First-principles data

crystal, symmetry, case, theory, remark, result, expt.
WHfSi₂, Pmmm, P = 3 GPa, LDA, -, density of states within about 0.2 eV of the Fermi level 0.510 states/eV per atom; mean Fermi velocity 5.553 10⁵ m/s, -
PbBaF₂Cl₂, R-3m, -, PET-MAD-S 1.6 (machine-learned potential), -, lowest optical phonon at the zone centre (negative if imaginary) -106.8 cm⁻¹, -
InHf₃N₄, Pm-3m, -, PBEsol, -, density 12.41 g/cm³; mean distance to the nearest neighbour 2.278 Å; lattice constant a 4.555 Å; mean distance from the Hf site to its 6 nearest neighbours 2.278 Å, -
CSi₇, R3, -, PBE, -, volume 16.2 Å³ per atom, -
hexagonal lanthanum oxide, P-3m1, under biaxial strain of +1.5% in the (0001) plane, PBEsol, -, volume 16.1 Å³ per atom, unstrained La2O3 (Ia-3): volume 18.62 Å³/atom (diffraction)
MgCr₂O₄ (magnesium chromite), I4₁/amd, under biaxial strain of +3% in the (001) plane, rigid-ion Morse (force field), -, volume 10.8 Å³ per atom, unstrained MgCr2O4 (I41/amd): volume 10.31 Å³/atom (diffraction)
SiSn, Cm, -, LDA, -, density of states within about 0.2 eV of the Fermi level 0.058 states/eV per atom, -
AlGa₂P₃, Imm2, +2.25% [001]/[100] shear strain, PBEsol, -, calculated smallest direct gap 1.788 eV, -
SnSi₃O₈, Immm, -, HSE06, -, calculated smallest direct gap 5.544 eV, -
AlGaAsP, Pmm2, -1.2% biaxial strain in the (010) plane, r2SCAN+rVV10, -, mean electron effective mass 0.35 electron masses, -
Al₈Ni₇Co, Pmmm, "(001) plane strained biaxially by +1%, remaining dimensions unchanged", PBEsol, -, net magnetic moment 0.03 μB per atom, -
ZrHfPb₂O₆, P4/mmm, -, LDA, doubtful: it includes the strain energy of another functional's geometry, formation energy -2.83 eV per atom, -